Simulation summary

When Cs2NaFeCl6 (cubic ordered double perovskite, Fm-3m) is measured, the band gap is 2.48 eV (single crystal, 90 K, optical absorption). Within r²SCAN+U+rVV10, Cs2NaFeCl6 [R3m] is found to have a calculated least direct gap of 0.63 eV.